Simulation summary

| Crystal | Symmetry | System | Method | Remark | Result | experiment |
|---|---|---|---|---|---|---|
| MgCu2Be3 intermetallic | P6/mmm, no. 191 | - | r2SCAN | - | volume 11.3 Å³/atom | - |
| Rb2PtBr4 | P4/mmm | - | HSE06 | - | calculated least direct gap 2.92 eV | - |
| TeClF5 | Cc, no. 9 | - | r²SCAN+D4 | - | volume 17.7 Å³/atom | - |
| Sr3(AsO4)2 | R-3m | - | r2SCAN | - | magnetic moment 0.00 μB/atom | - |
| lithium lead iridium fluoride (LiPbIrF6) | P312, no. 149 | - | HSE06 | - | calculated least direct gap 4.11 eV | - |
| potassium lanthanum ruthenium oxide (KLaRu2O6) | Imm2, no. 44 | transition: Curie | r²SCAN linear response | - | Curie-Weiss temperature by linear response 728 K; magnon bandwidth by linear response 418 meV; spin-wave stiffness by linear response 477 meV Å² | - |
| nickel niobium fluoride (NiNbF6) | P-1, no. 2 | - | r²SCAN+U | - | density 4.15 g/cm³ | - |
| beta-Li2TiO3 | C2/c | - | r²SCAN+U | - | volume 8.8 Å³/atom | volume 8.86 Å³/atom (diffraction) |
| Ca2Ir3Zn14 intermetallic | R-3m, no. 166 | - | r2SCAN | - | formation energy -0.33 eV/atom | - |
| strontium calcium iron oxide (Sr3CaFe4O12) | P4/mmm, no. 123 | - | r2SCAN | - | formation energy -2.27 eV/atom | - |
| ytterbium scandium tantalum oxide (Yb2ScTaO6) | P21/c, no. 14 | - | PBE | - | density 8.88 g/cm³; energy above competing phases -54 meV/atom; cohesive energy 6.59 eV/atom | - |
| Ho6Bi2ON | Fm-3m | - | r2SCAN | 4f moments left out | magnetic moment 0.00 μB/atom | - |
| SrCl2 | P-3m1 | - | vdW-DF3-opt2 | - | magnetic moment 0.00 μB/atom | - |
| TiSbI3Br4 | P63mc, no. 186 | - | HSE06 | - | calculated band gap 2.35 eV | - |
| iron niobium chloride (FeNbCl6) | P-1, no. 2 | - | r²SCAN+U+rVV10 | the magnetic order is undecided | magnetic moment 0.38 μB/atom | - |
| cesium tantalum selenide (Cs3TaSe4) | Pnma, no. 62 | - | HSE06 | - | calculated least direct gap 3.33 eV; calculated band gap with spin-orbit coupling 3.29 eV; density 4.51 g/cm³; energy above competing phases -185 meV/atom | - |